How well do first-principles methods describe ZrIrSn (P-62m)?

### Lattice constant a
| source | value | notes |
|---|---|---|
| r2SCAN | 7.313 Å | calculated |
| measured | 7.32 Å | diffraction |

### Volume
| source | value | notes |
|---|---|---|
| r2SCAN+SOC | 19.27 Å³/atom | calculated |
| r2SCAN+rVV10 | 19.1 Å³/atom | calculated |
| PBE | 19.54 Å³/atom | calculated |
| r2SCAN | 19.28 Å³/atom | calculated |
| PET-MAD-S 1.6 (machine-learned potential) | 19.22 Å³/atom | calculated |
| PBEsol | 18.87 Å³/atom | calculated |
| HSE06 | 19.05 Å³/atom | calculated |
| measured | 18.88 Å³/atom | diffraction |

### Lattice constant c
| source | value | notes |
|---|---|---|
| r2SCAN | 3.746 Å | calculated |
| measured | 3.661 Å | diffraction |